* Ca4Rh2Au2CN (#139), keeping the Sr4Rh2Au2CN lattice: r²SCAN C33 256.8 GPa, C44 14.03 GPa, ν (Hill average) 0.246, vL (polycrystal) 3.723 km/s, shear sound speed (polycrystalline) 2.159 km/s, elastic Debye temperature θD 253.2 K
* Ba3AsClBr2 (#123), keeping the Sr3AsClBr2 lattice: LDA C33 164.4 GPa, C44 3.55 GPa, ν (Hill average) 0.366
* Fe3Al3Si (R-3m): GGA-PBEsol C33 321.2 GPa, C44 106.0 GPa, ν (Hill average) 0.240, vL (polycrystal) 7.866 km/s, shear sound speed (polycrystalline) 4.600 km/s, elastic Debye temperature θD 656.4 K
* MgFeC2O6 (R-3): GGA-PBEsol C33 145.8 GPa, C44 46.90 GPa, ν (Hill average) 0.314, vL (polycrystal) 7.244 km/s, shear sound speed (polycrystalline) 3.774 km/s, elastic Debye temperature θD 596.5 K
* Rb2TiClBr5 (#107): GGA-PBEsol C33 19.06 GPa, C44 8.90 GPa, ν (Hill average) 0.282, vL (polycrystal) 2.370 km/s, shear sound speed (polycrystalline) 1.305 km/s, elastic Debye temperature θD 138.4 K
* PdZnIn4 (#123): LDA C33 107.7 GPa, C44 34.28 GPa, ν (Hill average) 0.327, vL (polycrystal) 3.792 km/s, shear sound speed (polycrystalline) 1.921 km/s, elastic Debye temperature θD 231.4 K
* Mg3S2Se (#160): r²SCAN C33 89.19 GPa, C44 17.60 GPa, ν (Hill average) 0.343, vL (polycrystal) 5.725 km/s, shear sound speed (polycrystalline) 2.800 km/s, elastic Debye temperature θD 325.4 K
* Pb2LaTaO6 (#148): GGA-PBEsol C33 139.4 GPa, C44 48.58 GPa, ν (Hill average) 0.328, vL (polycrystal) 4.215 km/s, shear sound speed (polycrystalline) 2.134 km/s, elastic Debye temperature θD 287.0 K
* Sc4CoAu2Ga (#166): GGA-PBEsol C33 193.3 GPa, C44 34.09 GPa, ν (Hill average) 0.349, vL (polycrystal) 4.439 km/s, shear sound speed (polycrystalline) 2.137 km/s, elastic Debye temperature θD 274.2 K
* ordered Mg0.5Cd0.5S (#115): PBEsol+D3(BJ) C33 70.20 GPa, C44 24.61 GPa, ν (Hill average) 0.380, vL (polycrystal) 4.856 km/s, shear sound speed (polycrystalline) 2.137 km/s, elastic Debye temperature θD 251.2 K
* ordered TaPtAl0.5In0.5 (#115): GGA-PBEsol C33 266.9 GPa, C44 90.09 GPa, ν (Hill average) 0.313, vL (polycrystal) 4.697 km/s, shear sound speed (polycrystalline) 2.449 km/s, elastic Debye temperature θD 306.1 K
* RhIn2 (#140): r²SCAN C33 98.67 GPa, C44 45.54 GPa, vL (polycrystal) 3.325 km/s, shear sound speed (polycrystalline) 2.200 km/s, elastic Debye temperature θD 263.0 K
* Ba2SnTe3 (P-3m1): HSE C33 49.49 GPa, C44 28.97 GPa, ν (Hill average) 0.253, vL (polycrystal) 3.262 km/s, shear sound speed (polycrystalline) 1.877 km/s, elastic Debye temperature θD 181.8 K
* ScPt5As (#123): GGA-PBEsol C33 299.1 GPa, C44 84.45 GPa, ν (Hill average) 0.332, vL (polycrystal) 4.474 km/s, shear sound speed (polycrystalline) 2.244 km/s, elastic Debye temperature θD 297.7 K
* beta-cristobalite silicon(IV) oxide (#122): GGA-PBEsol C33 82.22 GPa, C44 19.82 GPa, ν (Hill average) 0.044, vL (polycrystal) 5.235 km/s, shear sound speed (polycrystalline) 3.616 km/s, elastic Debye temperature θD 471.5 K; vs observed: SiO2 (P3221): Poisson's ratio = 0.084 (single crystal, Hill average of measured single-crystal constants); SiO2 (amorphous): longitudinal speed of sound = 5.95 km/s (isotropic glass); SiO2 (amorphous, fused quartz): transverse speed of sound = 3765 m/s (293 K); SiO2 (α, P3121): Debye temperature = 572 K (calorimetric, from low-temperature specific heat)
* CaPt3Si2 (P6/mmm), on the lattice of CaNi3Si2: GGA-PBEsol C33 748.0 GPa, C44 152.2 GPa, ν (Hill average) 0.334, vL (polycrystal) 6.693 km/s, shear sound speed (polycrystalline) 3.341 km/s, elastic Debye temperature θD 466.8 K